Simulation summary

TaGa (P4/mmm), (100) surface by r²SCAN -> surface energy γ 2.01 J/m2
Ti6Nb17WO36 (P1) by r²SCAN+U -> ΔHf -2.79 eV/atom
B2 TiFe by r²SCAN -> atomic volume 12.7 Å^3/atom [expt.: volume = 13.18 Å³/atom (diffraction)]
MgTiN2 (I-42d) by HSE06 -> calculated minimum vertical gap between the valence and conduction bands 3.82 eV
Ba2MgMoO6 (Fm-3m) by r²SCAN -> ρ_calc 6.14 g/cm^3, atomization energy per atom 5.74 eV/atom
CaPtO3 (Cmcm), (010) surface by r²SCAN -> surface energy γ 1.66 J/m2
Li9AgCd2 (P-3m1) by r²SCAN+rVV10 (remark: 34% if the elements aren't told apart) -> area fraction of the dominant facet family in the Wulff shape 26 %
AlB2-type TiB2, isolated Ag impurity by GGA-PBEsol -> E_sol(Ag) 3.49 eV, solution energy of Ag at the solubility limit 3.49 eV, misfit volume of Ag 5.0 Å3
NaGe2N3 (Cmc2_1) by HSE06+D3 -> ΔHf -0.37 eV/atom
SrAl4O7 (C2/c), (111) surface by r²SCAN+rVV10 -> surface energy γ 1.40 J/m2
KAuI3 (P2_1/c) by r²SCAN+rVV10 -> ΔHf -0.73 eV/atom
InSeS (P21/c) by evGW0 -> calculated bandgap 2.36 eV
Ca4FeNi2C5 (C2/m) by r²SCAN+rVV10 -> calculated minimum vertical gap between the valence and conduction bands 0.21 eV
B2 ScIr (Pm-3m) by derived from r²SCAN, and from the RPA on the lowest face (on RPBE's orbitals, with r²SCAN's relaxation) -> Gb/γs with b the interatomic spacing and γs from the RPA 8.9
SrPrCuSe3(101) (Pnma) by r²SCAN+rVV10 (remark: 4f levels left out) -> semilocal EA 4.42 eV, VBM depth below vacuum (semi-local functional) 5.64 eV
CaCd11Zn4S16 (I-42m) by r²SCANh -> calculated energy gap including spin-orbit interaction 2.44 eV, ρ_calc 4.42 g/cm^3, formation energy ΔEcp relative to the most competing phases 40 meV per atom
Zr3Ru4Ga (P4/mmm), dilute Cd solute by r²SCAN -> E_sol(Cd) 0.21 eV, solution energy of Cd at the solubility limit 0.21 eV, misfit volume of Cd -4.1 Å3
CaBeO2 (P3_121) by an optimally tuned hybrid -> calculated bandgap 8.25 eV
Li4MnNb2WO12 (P1) by r²SCAN -> maximum on-site magnetic moment 2.48 Bohr magnetons, magnetization 0.00 T, ferromagnetic stabilization energy relative to the lowest competing magnetic order -6 meV per magnetic atom
chalcopyrite CdSiAs2 (I-42d) by r²SCAN -> lowest E_f (antisite pair) 1.82 eV
MnFeGa2 (P4/mmm) by r²SCAN -> ΔHf -0.18 eV/atom
Rb12O3Br5 (P-62m) by r²SCAN+rVV10 -> net magnetization 0.00 μB per atom
Y6GaTe3S2(131) (C2/m) by r²SCAN+rVV10 -> E_vac − EF 3.11 eV
Mg2HgZn2Se5 (C2) by r²SCAN+rVV10 -> ρ_calc 5.14 g/cm^3, formation energy ΔEcp relative to the most competing phases 26 meV per atom, atomization energy per atom 3.07 eV/atom
SrInP (Pnma) by r²SCANh -> ρ_calc 4.68 g/cm^3, formation energy ΔEcp relative to the most competing phases 25 meV per atom
SrSmAlO4 (I4mm) by the study of doping limits (r²SCAN, against HSE06's band edges) -> n-type doping limit below the conduction band minimum 0.90 eV, p-type doping limit above the VBM 1.64 eV
Al2Se3 (Cc) by the study of doping limits (r²SCAN, against HSE06's band edges) -> n-type doping limit below the conduction band minimum 0.06 eV, p-type doping limit above the VBM 0.02 eV, larger of the doping-limit offsets EC − E_lim(n) and E_lim(p) − EV 0.06 eV
Ba6Mg23 (Fm-3m) by r²SCAN+rVV10 (remark: the magnetic order is undecided) -> net magnetization 0.03 μB per atom
Ca2Au2Pb (P4/mbm) by r²SCAN -> atomic volume 24.9 Å^3/atom [expt.: volume = 24.72 Å³/atom (293 K, diffraction)]
KCuHfTe3 (Cmcm) by HSE06 -> calculated minimum vertical gap between the valence and conduction bands 0.31 eV, calculated energy gap including spin-orbit interaction 0.12 eV
Ca6MnN5 (P6_3/mcm) by r²SCAN -> crystal elongation from the Wulff construction 1, flatness of the minimum-surface-energy crystal shape 1.12, weighted surface energy γ̄ (Wulff shape) 0.882 J/m2, energy of formation of a 5 nm nanocrystal -0.899 eV/atom
Ag3TaS4 (P-43m) by r²SCAN -> shear modulus 11 GPa, Young's modulus E 28 GPa